Compound, Symmetry, System, Functional, Result, measured
CdCaOTe, #186, -, r2SCAN meta-GGA, hole effective mass (harmonic mean over directions) 0.325 mₑ, -
Hg2SnGeAs3P, P1, -, r2SCAN meta-GGA, mass density 6.739 g/cm³; mean distance to the closest neighbouring atom 2.464 Å; cell parameter a 5.985 Å; cell parameter along the b axis 6.008 Å; lattice constant c 7.167 Å; average nearest-neighbor distance around P (CN = 4) 2.500 Å, -
Ni3Mo, #223, -, DFT-LDA, ΔEf -0.07 eV per atom, -
Rb2H2Te, #15, -, GGA-PBEsol, bulk elastic modulus 13 GPa, -
Ga2In2AsSb3, #115, -, PET-OMAD-S (machine-learned potential), bulk elastic modulus 48 GPa, -
Sc4Zn3Si, R-3m, -, GGA-PBEsol, lowest optical phonon frequency at Γ (imaginary shown as negative) 94.90 cm⁻¹; phonon-limited in-plane resistivity ρab at 300 K 39.00 micro-ohm cm; phonon resistivity ρph parallel to c at T = 300 K 44.12 micro-ohm cm; EPC constant λ 0.215; conduction-electron mean free path at 300 K 5.530 nm, -
NbGaBa2O6, #225, -, GGA-PBEsol, polycrystalline Poisson's ratio ν (Hill average) 0.272; vL (polycrystal) 6.467 km s⁻¹; aggregate shear-wave velocity VS 3.622 km s⁻¹; θD from the mean sound velocity 511.3 K, -
RhMgNaH6, #216, -, r2SCAN meta-GGA, cell parameter a 6.797 Å; mass density 3.306 g/cm³; mean distance to the closest neighbouring atom 1.810 Å, -
Cu2SrSiS4, #121, -, HSE06 hybrid DFT, calculated minimum vertical band gap 2.614 eV; hole effective mass (harmonic mean over directions) 0.697 mₑ; Voigt–Reuss–Hill shear modulus 22.01 GPa; E_VRH 58.73 GPa; C11 103.8 GPa; C12 65.90 GPa, "Cu2SrSiS4 (P31): smallest direct gap = 3.4 eV (powder, diffuse reflectance)"
LuScS2O6ClF, Pm, -, GGA-PBEsol, aggregate shear-wave velocity VS 2.514 km s⁻¹; θD from the mean sound velocity 330.5 K, -
1T-HfS2, P-3m1, "-4.5% uniaxial strain along [11-20], other dimensions held", QSGW, calculated minimum vertical band gap 2.764 eV, -
Zn2CuZr3, #123, -, MACE-MPA-0 (machine-learned potential), bulk elastic modulus 103 GPa, -